First-principles data

orthorhombic calcium diiodide (CaI2) [No. 58], Ca_i⁰ center, 24 atoms per supercell by DFT-HSE06 => calculated widest gap in the density of states around E_F 4.227 eV, calculated occupied-unoccupied gap 0.148 eV [experiment: undoped CaI2 (P-3m1): band gap = 6.0 eV]
trigonal MgZn2O3 [No. 156], V_O⁰ center (site 6 of 6), 36 atoms per supercell by revPBE => calculated widest gap in the density of states around E_F 1.790 eV, calculated occupied-unoccupied gap 1.790 eV [experiment: MgZn2O3 (alloy, P63mc): band gap = 3.99 eV (film, optical transmission)]
HfSi4C5 [I-4] by PBE0 => calculated widest gap in the density of states around E_F 3.293 eV, calculated occupied-unoccupied gap 3.293 eV
K2Na3Br5 (potassium sodium bromide) [I4/mmm, tetragonal], K-site Rb, 1 of 10 replaced by PBE0+D3(BJ)-ATM => calculated widest gap in the density of states around E_F 5.960 eV, calculated occupied-unoccupied gap 5.960 eV
monoclinic zinc hexafluorostannate (ZnSnF6) [No. 6] by DFT-r2SCAN => calculated widest gap in the density of states around E_F 2.813 eV, calculated occupied-unoccupied gap 2.813 eV
rhombohedral Al3NO3 [No. 166], V_N⁰ center, 56 atoms per supercell by vdW-DF-cx => calculated widest gap in the density of states around E_F 2.817 eV, calculated occupied-unoccupied gap 0.216 eV
trigonal Sn3S2Se4 [No. 156] by DFT-HSE06 => calculated widest gap in the density of states around E_F 1.276 eV, calculated occupied-unoccupied gap 1.276 eV
orthorhombic barium metatitanate (BaTiO3) [No. 35], ε_biaxial = +2.4%, strain plane (110) by DFT-HSE06 => calculated widest gap in the density of states around E_F 3.239 eV, calculated occupied-unoccupied gap 3.239 eV [experiment: BaTiO3 (perovskite): band gap = 3.2 eV (approximate, undoped)]
CuCrS2 [R3m] by DFT (LDA) (remark: doubtful) => calculated widest gap in the density of states around E_F 0.273 eV, calculated occupied-unoccupied gap 0.273 eV [experiment: CuCrS2 (R3m): band gap = 0.83 eV (nanostructure, UV-vis-NIR absorption)]
tetragonal Ga2AsP [No. 115], Ga_P⁰ center, 32 atoms per supercell by DFT (LDA) => calculated widest gap in the density of states around E_F 0.554 eV, calculated occupied-unoccupied gap 0.000 eV [experiment: undoped Ga2AsP (alloy, F-43m): band gap = 2.0 eV (300 K)]
tetragonal lead(II) titanate, Li_i⁰ center, 30 atoms per supercell by mBJ => calculated widest gap in the density of states around E_F 2.402 eV, calculated occupied-unoccupied gap 0.000 eV
tetragonal Ba3CaF4Cl4 [No. 107], V_Ba⁰ center (site 1 of 2), 24 atoms per supercell by r2SCAN+D4 => calculated widest gap in the density of states around E_F 3.144 eV, calculated occupied-unoccupied gap 2.564 eV
monoclinic CdZn4Te5 [No. 8] by HSE06@PBE => calculated widest gap in the density of states around E_F 1.790 eV, calculated occupied-unoccupied gap 1.790 eV
tetragonal LuNaSSe [No. 109], S_Se⁰ center, 32 atoms per supercell by PBE+rVV10L => calculated widest gap in the density of states around E_F 1.896 eV, calculated occupied-unoccupied gap 1.896 eV
alpha-diantimony tritelluride by revTPSS => calculated widest gap in the density of states around E_F 0.232 eV, calculated occupied-unoccupied gap 0.232 eV [experiment: band gap = 0.28 eV]
monoclinic lithium metaborate, V_B⁰ center, 32 atoms per supercell by DFT-PBEsol => calculated widest gap in the density of states around E_F 4.449 eV, calculated occupied-unoccupied gap 0.035 eV [experiment: undoped LiBO2 (P21/c): optical gap = 7.56 eV (vacuum-UV transmission cutoff)]